formula; space group; functional; cell volume per atom [Å^3/atom]; experimental value
RbKPtTe2; Imm2; r²SCAN+rVV10; 33.2; -
yttrium trifluoride; P6_3/m, no. 176; DFT (r2SCAN); 13.3; YF3 (Pnma): volume 11.96 Å³/atom (diffraction)
HfO(ClO2)2; C2/m; DFT (r2SCAN); 19.9; -
TiVRe2; Fm-3m, no. 225; DFT (r2SCAN); 14.3; -
HgIF; P-6m2, no. 187; r²SCAN+rVV10; 26.7; -
Sr2GaGeP; P2_1/m, no. 11; r²SCAN+rVV10; 28.1; -
Cu2GaAlTe4; I-42m, no. 121; DFT (r2SCAN); 27.4; -
LaNiSn; P-6m2, no. 187; DFT (r2SCAN); 24.0; -
VPtSi; Pnma, no. 62; DFT (r2SCAN); 14.4; -
Ca2NiAs; Amm2; DFT (r2SCAN); 23.0; -
KSm2CuSe4; Cmcm, no. 63; DFT (r2SCAN); 26.7; -
Ca5Ru2Ge; I4/mcm, no. 140; DFT (r2SCAN); 26.4; -